{"compound": "monoclinic C14H24Si2", "space_group": "C2/m, monoclinic", "system": "under 1.5 GPa pressure", "method": "rVV10", "average volume per atom [Å3/atom]": 8.7, "measured": "C14H24Si2 (C2/m) at ambient pressure: volume = 10.27 Å³/atom (173 K, diffraction)"}
{"compound": "hexagonal YPt2Sb", "space_group": "P63/mmc, hexagonal", "method": "PBEsol", "average volume per atom [Å3/atom]": 19.8}
{"compound": "trigonal HfZr2SiC4", "space_group": "P3m1, trigonal", "method": "r2SCAN", "average volume per atom [Å3/atom]": 14.8}
{"compound": "Li2CaZrAs4", "space_group": "P4mm", "system": "-0.75% biaxial strain in the (110) plane", "method": "r2SCAN", "average volume per atom [Å3/atom]": 18.9}
{"compound": "monoclinic WCoRu3", "space_group": "Cm, monoclinic", "method": "PBEsol", "average volume per atom [Å3/atom]": 13.2}
{"compound": "trigonal LiHf2Cl6", "space_group": "P-31m, trigonal", "method": "HSE06", "average volume per atom [Å3/atom]": 21.9}
{"compound": "monoclinic C6HBr2N3O6", "space_group": "C2, monoclinic", "method": "rVV10", "average volume per atom [Å3/atom]": 13.8, "measured": "volume = 14.61 Å³/atom (296 K, diffraction)"}
{"compound": "orthorhombic Hf4Ti2SiGe3", "space_group": "Amm2, orthorhombic", "method": "PBEsol", "average volume per atom [Å3/atom]": 17.3}
{"compound": "TiZnCd2In3", "space_group": "C2/m", "method": "MACE-MPA-0 (machine-learned potential)", "average volume per atom [Å3/atom]": 22.4}
{"compound": "trigonal MgSnF6", "space_group": "P312, trigonal", "method": "PBEsol+D3(BJ)", "average volume per atom [Å3/atom]": 12.3}
{"compound": "trigonal H2Pb2O3", "space_group": "P-3m1, trigonal", "method": "LDA", "average volume per atom [Å3/atom]": 13.7}
{"compound": "monoclinic ZrTi3Pt4In2Sb2", "space_group": "C2, monoclinic", "method": "r2SCAN", "average volume per atom [Å3/atom]": 20.3}
{"compound": "Nb2Co8NiAl", "space_group": "P3m1", "method": "SevenNet-0 (machine-learned potential)", "average volume per atom [Å3/atom]": 12.2}
{"compound": "monoclinic TiPt2Se6", "space_group": "C2/m, monoclinic", "method": "r2SCAN+D3(BJ)", "average volume per atom [Å3/atom]": 22.4}
{"compound": "orthorhombic TaNb2MoW12", "space_group": "Fmmm, orthorhombic", "system": "under 16 GPa pressure", "method": "HSE06", "average volume per atom [Å3/atom]": 15.3}
{"compound": "RuCoSi4", "space_group": "R-3m", "method": "PET-OMat-S (machine-learned potential)", "average volume per atom [Å3/atom]": 14.1}